Computed values

monoclinic Bi7O5F11 (C2, no. 5); BLYP; heat of formation -2.1 eV atom⁻¹
cubic perovskite KTaO3; r2SCAN+rVV10; heat of formation -3.0 eV atom⁻¹; vs experiment: formation enthalpy -1408 kJ/mol (perovskite, powder, calorimetry)
monoclinic K3Ta2AsS11 (Cc, no. 9); r2SCAN+rVV10, corrected for spin-orbit coupling; heat of formation -1.0 eV atom⁻¹
Heusler Ni2HfSn; r2SCAN+rVV10; heat of formation -0.5 eV atom⁻¹
orthorhombic SiSe2 (Ibam); SCAN; heat of formation -0.5 eV atom⁻¹; vs experiment: formation enthalpy -180 kJ/mol (298 K, thermochemical tables)
orthorhombic InVO4 (Cmcm, no. 63); PBE; heat of formation -2.1 eV atom⁻¹
CdI2-type MgI2 (P-3m1, no. 164), geometry: r2SCAN-rVV10; RPA; heat of formation -1.3 eV atom⁻¹; vs experiment: formation enthalpy -364 kJ/mol (trigonal)
cubic CaTiO3 (Pm-3m, no. 221); HSE06; heat of formation -3.2 eV atom⁻¹; vs experiment: CaTiO3 (perovskite, Pnma): formation enthalpy -397 kcal/mol (298 K)
hexagonal Pd2Si; r2SCAN+rVV10; heat of formation -0.7 eV atom⁻¹; vs experiment: formation enthalpy -240 kJ/mol (298 K)
orthorhombic CuGeO3; HSE06; heat of formation -1.3 eV atom⁻¹
rocksalt ThN; r2SCAN+D4; heat of formation -1.8 eV atom⁻¹; vs experiment: formation enthalpy -391.2 kJ/mol, or -2.027 eV/atom (298 K)
ZnS2 (Pa-3); PBEsol; heat of formation -0.4 eV atom⁻¹
monoclinic KLuW2O8 (C2/c, no. 15); r2SCAN0; heat of formation -2.7 eV atom⁻¹
HgSO4 (Pmn21); RPBE (remark: it relaxed far from the starting structure); heat of formation -0.8 eV atom⁻¹; vs experiment: formation enthalpy -704.2 kJ/mol (orthorhombic, 298 K)
klockmannite CuSe; HSEsol; heat of formation -0.2 eV atom⁻¹; vs experiment: formation enthalpy -39.5 kJ/mol (α, 298.15 K, direct synthesis calorimetry)
yttrium iron garnet (Y3Fe5O12); revPBE; heat of formation -2.0 eV atom⁻¹; vs experiment: formation enthalpy -4980 kJ/mol, or -2.58 eV/atom (cubic garnet, powder, 298 K, oxide melt drop solution calorimetry)